{"formula": "Zr2As3Se", "sg": "P4mm", "xc": "r2SCAN", "modulus of rigidity [GPa]": 64, "Young's modulus (Y) [GPa]": 163}
{"formula": "Sr2PtTiO6", "sg": "I4/m", "case": "interstitial Co atom (Co_i)", "xc": "r2SCAN, against HSE06's band edges", "deepest defect transition level, from the nearer of the VBM and CBM [eV]": 0.84}
{"formula": "NiAs-type TiS", "case": "(10-12) slab", "xc": "r2SCAN", "surface energy per unit area [J m⁻²]": 1.16}
{"formula": "Zr3InS", "sg": "Cmcm", "xc": "r2SCAN", "computed band gap [eV]": 0.00}
{"formula": "BaHfN2", "sg": "P4/nmm", "xc": "HSE06", "computed band gap [eV]": 2.27, "expt.": "band gap = 2.17 eV (polycrystal, optical absorption edge)"}
{"formula": "La2MnSb4", "sg": "P-4m2", "xc": "r2SCAN+rVV10", "remark": "another defect is cheaper", "formation energy of the most stable exchange antisite pair [eV]": 2.52}
{"formula": "Ba2Ti2O5", "sg": "P4/mmm", "xc": "r2SCAN", "crystal density [g/cm³]": 5.78, "decomposition energy (negative if stable) [meV atom⁻¹]": 49, "cohesive energy [eV per atom]": 6.21, "DOS at EF [per eV per atom]": 0.19}
{"formula": "CaSiP2", "sg": "P41212", "xc": "DD-RSH-CAM", "computed band gap [eV]": 1.80}
{"formula": "Fe2CoGa", "sg": "F-43m", "case": "dilute Sn solute", "xc": "r2SCAN", "E_sol(Sn) [eV]": 0.77, "ΔH_sol(Sn) at saturation [eV]": 0.77, "lattice volume change per dissolved tin atom [Å³]": 7.1}
{"formula": "wurtzite InP", "case": "interstitial Mn atom (Mn_i)", "xc": "r2SCAN+rVV10", "remark": "may include the filling of a band", "single-atom manganese binding energy in the host [eV]": -2.51}
{"formula": "Cu2InBSe4", "sg": "I-42m", "case": "(102) slab", "xc": "r2SCAN", "surface energy per unit area [J m⁻²]": 0.33}
{"formula": "NiAs-type CuSn", "xc": "r2SCAN", "mean formation energy of a set of vacancies [eV]": 1.04}